{"compound": "NiCu2Zn", "space_group": "P4/mmm", "system": "-1.5% uniaxial strain along [001]", "method": "PET-OMAD-S (machine-learned potential)", "mean atomic volume [A^3/atom]": 11.4, "expt.": "unstrained NiCu2Zn (P4/mmm): volume = 12.01 Å³/atom (diffraction)"}
{"compound": "Ti2CaBaO6", "space_group": "P4/mmm", "system": "P4/mmm order with 33% unlike pairs", "method": "DFT (PBEsol)", "energy relative to the Fm-3m ordering [meV per atom]": -16.01}
{"compound": "LiOH", "space_group": "R3m", "system": "-4.5% uniaxial strain along [0001]", "method": "DFT (r2SCAN)", "ΔE vs. the undeformed cell [meV per atom]": 5.182, "uniaxial stress (+ tensile, − compressive) [GPa]": -4.869}
{"compound": "MnHfSr2O6", "space_group": "P4/mmm", "method": "TPSS", "remark": "not the ground state", "largest local magnetic moment (spin contribution) [μB]": 2.532}
{"compound": "C15 CaIr2", "space_group": "Fd-3m", "method": "rSCAN", "calculated energy band gap [eV]": 0.00, "expt.": "band gap = 0 eV (a metal, no gap)"}
{"compound": "NbCrO4", "space_group": "Cmcm", "system": "on the lattice of CrVO4", "method": "DFT (PBE)", "remark": "doubtful", "hole effective mass (harmonic mean over directions) [mₑ]": 2.450}
{"compound": "NbAlSr2O6", "space_group": "P4/mmm", "method": "DFT (PBEsol)", "mean atomic volume [A^3/atom]": 11.9}
{"compound": "2H-MnBaO3", "space_group": "P6_3/mmc", "method": "MACE-MPA-0 (machine-learned potential)", "remark": "not the ground state", "mean atomic volume [A^3/atom]": 14.4, "expt.": "volume = 13.54 Å³/atom (diffraction)"}